Computed values

| Formula | Space group | Case | Theory | Remark | Result | observed |
|---|---|---|---|---|---|---|
| Be5Zn | P6/mmm | on the lattice of Be5Sc | PET-OMAD-S (machine-learned potential) | - | isotropic shear modulus μ (Hill approximation) 58.07 GPa; E_Hill 136.2 GPa; elastic stiffness constant C11 118.0 GPa; elastic stiffness constant C12 53.33 GPa; elastic stiffness constant C13 13.41 GPa; elastic stiffness constant C33 239.1 GPa | - |
| NiClI | R3m | at 2 GPa | LDA | - | volume 20.7 Å³/atom | - |
| PtFe5 | P-3m1 | on the lattice of PtCu5 | PBEsol | - | average nearest-neighbor distance ⟨dNN⟩ 2.517 Å; mean distance d_avg of the 12 nearest atoms from the Fe site 2.573 Å | - |
| Mn2FeCo | P4/mmm | - | PBE | - | net spin moment 1.76 μB per atom | - |
| ordered WSe1.5S0.5 | - | 2D sheet, +2% uniaxial strain along a shortest lattice vector | HSE06@PBE | - | theoretical energy band gap 1.97 eV | - |
| Cd3Zn3SeTe5 | Cm | - | Stillinger-Weber (force field) | - | isotropic shear modulus μ (Hill approximation) 23.03 GPa; E_Hill 60.53 GPa | - |
| 2H-silicon carbide | - | +1.5% biaxial strain in the (0001) plane | PBE | - | min. optical phonon freq. at Γ (imag. as negative) 255.8 cm⁻¹ | - |
| ordered W0.5Mo0.5S2 | P-6m2 | - | GFN1-xTB (tight binding) | doubtful: it relaxed to a cell whose proportions differ from the given one's by over 8% | volume 17.3 Å³/atom | - |
| CdZnS2 | P-4m2 | - | PBEsol | - | CBM effective mass 0.14 m_0 | - |
| MoVS4 | P-6m2 | at 2 GPa | vdW-DF-cx | - | electronic density of states near the Fermi level (within about 0.2 eV) 0.358 states/eV per atom; spin polarization P close to the Fermi level -33.99 %; largest local spin magnetic moment μ_spin 0.690 μ_B | - |
| ordered Ba0.5Sr0.5Hf0.5Ti0.5O3 | F-43m | -2.25% biaxial strain in the (001) plane | PBEsol | - | theoretical density 7.189 g cm⁻³; average nearest-neighbor distance ⟨dNN⟩ 2.116 Å; shortest bond length from Sr to its first coordination sphere 2.783 Å; maximum distance from Sr to its first-shell neighbors 2.835 Å; strain along the (001) plane normal 1.368 % | - |
| InGaAlN3 | Cm | +3% uniaxial strain along [100] | PBE | - | volume 12.9 Å³/atom | - |
| CsYGa4H4 | P2/m | - | PET-OMat-S (machine-learned potential) | - | isotropic shear modulus μ (Hill approximation) 23.39 GPa; E_Hill 58.06 GPa | - |
| wurtzite cadmium sulfide | - | +0.8% biaxial strain in the (0001) plane | PBE | - | volume 26.3 Å³/atom | unstrained CdS (P63mc): volume = 25.12 Å³/atom (diffraction) |
| ordered Cd0.25Mg0.5Zn0.25S0.75Se0.25 | Cm | +1.2% biaxial strain in the (001) plane | LDA | - | CBM effective mass 0.17 m_0 | - |
| PbCdSeTe | Amm2 | at 4 GPa | SevenNet-l3i5 (machine-learned potential) | - | volume 28.1 Å³/atom | - |